HfSnO$_4$ (Cmmm), -0.8% biaxial strain in the (100) plane / DFT-LDA / mean atomic volume 12 A^3/atom
VMnAlC (P3m1), P3m1 order with 17% unlike pairs / DFT (PBEsol) (remark: doubtful: it includes the strain energy of another functional's geometry) / formation energy per atom -0.4 eV atom⁻¹
ordered AlP$_{0.5}$As$_{0.5}$ (R3m) / GFN1-xTB (tight binding) / K$_0$ 69 GPa
In4AsN3 (P-43m) / GFN1-xTB (tight binding) (remark: without LO-TO splitting) / highest phonon wavenumber at q = 0 (without LO–TO splitting) 413 1/cm
A15 Nb$_3$Pt, +3% biaxial strain in the (111) plane, other dimensions held / r2SCAN meta-GGA / electronic density of states near the Fermi level (within about 0.2 eV) 1.241 states/eV per atom / strain energy per atom 41.66 meV atom⁻¹ / average in-plane stress (tensile positive) 12.44 GPa
La$_3$AgGeS$_7$ (P6$_3$), -2% biaxial strain in the (0001) plane / r2SCAN meta-GGA (remark: doubtful) / CBM effective mass 0.91 m0
La$_2$TiMoN$_4$ (P-6m2) / PET-MAD-S 1.6 (machine-learned potential) / lowest q = 0 optical phonon frequency ν$_{opt}$ (minus sign if imaginary) 77.01 1/cm
ZrPCl (P3m1), -0.8% biaxial strain in the (0001) plane / PBE+D3(BJ) / total (electronic + ionic) dielectric constant 22
MoCo$_2$ (P6$_3$/mmc) / PET-OMat-S (machine-learned potential) / mean atomic volume 12 A^3/atom
Al7P3As2Sb2 (R3m) / DFT-LDA (remark: doubtful: it includes the strain energy of another functional's geometry) / formation energy per atom -0.4 eV atom⁻¹
HfGeO$_4$ (I4$_1$/a) / DFT (PBE) / mean atomic volume 11 A^3/atom [measured: volume 10.34 Å³/atom (diffraction)]
YAl$_4$N$_5$ (C2/m) / r2SCAN meta-GGA / average distance from the Al site to its 6 nearest neighbors 2.109 Å
Ba$_2$AlTaO$_6$ (P4/mmm) / MACE-MPA-0 (machine-learned potential) / G$_{VRH}$ 96.42 GPa / E$_{Hill}$ 237.7 GPa / elastic stiffness c11 284.6 GPa / elastic stiffness c12 96.75 GPa / elastic stiffness c13 100.2 GPa / elastic stiffness c33 191.3 GPa
rock-salt HfN (Fm-3m) / DFT-LDA / electronic density of states near the Fermi level (within about 0.2 eV) 0.293 states/eV per atom / average v$_F$ 11.27 10⁵ m/s / G$_{VRH}$ 177.8 GPa / E$_{Hill}$ 447.9 GPa / elastic stiffness c11 691.8 GPa / elastic stiffness c12 119.7 GPa [measured: shear modulus 202 GPa (cubic), Young's modulus 420 GPa (ceramic, 298 K, 5% porosity), C11 679 GPa (295 K, neutron scattering), C12 119 GPa (295 K, neutron scattering)]
GeSiC2 (P3m1) / DFT (PBEsol) / total (electronic + ionic) dielectric constant 11
ordered Zn$_{1.5}$Cd$_{0.5}$SnO$_4$ (Pm), -3.6% uniaxial strain along [001], other dimensions held / DFT (PBEsol) / CBM effective mass 0.17 m0
ordered Sn$_{0.5}$Ge$_{0.5}$ (Imm2), +2% biaxial strain in the (010) plane / DFT (PBE) / mean atomic volume 31 A^3/atom
β-Si$_3$N$_4$, +2.25% biaxial strain in the (11-20) plane / PBE+D3(BJ) / hole effective mass (harmonic mean over directions) 0.987 m0 / strain energy per atom 14.75 meV atom⁻¹ / average in-plane stress (tensile positive) 9.784 GPa
In$_4$B$_4$As$_3$Sb$_5$ (Pmm2), +0.75% uniaxial strain along [100] / DFT (PBEsol) / mean atomic volume 23 A^3/atom
ordered PbHf$_{0.5}$Ti$_{0.5}$O$_3$ (P4/mmm) / MACE-MPA-0 (machine-learned potential) (remark: without LO-TO splitting) / highest phonon wavenumber at q = 0 (without LO–TO splitting) 718 1/cm
CaMnSSe (R3m) / PET-OMat-S (machine-learned potential) (remark: not the ground state) / G$_{VRH}$ 28.76 GPa / E$_{Hill}$ 74.56 GPa / elastic stiffness c11 98.68 GPa / elastic stiffness c12 45.95 GPa / elastic stiffness c13 39.86 GPa / elastic stiffness c33 100.4 GPa
ZrO$_2$ (P4$_2$/nmc) / rigid-ion Morse (force field) (remark: doubtful: this method may have relaxed the cell to another structure than the given one) / K$_0$ 303 GPa [measured: ZrO2 (ZrO2 type, 7-coordinated, P21/c): bulk modulus 210 GPa]
ordered Mo$_2$Ga$_{0.5}$Al$_{0.5}$C (P-6m2) / DFT (PBEsol) / formation energy per atom -0.2 eV atom⁻¹
Bi$_2$Te$_2$Se (R-3m), -4.5% biaxial strain in the (0001) plane / DFT-LDA / mean atomic volume 30 A^3/atom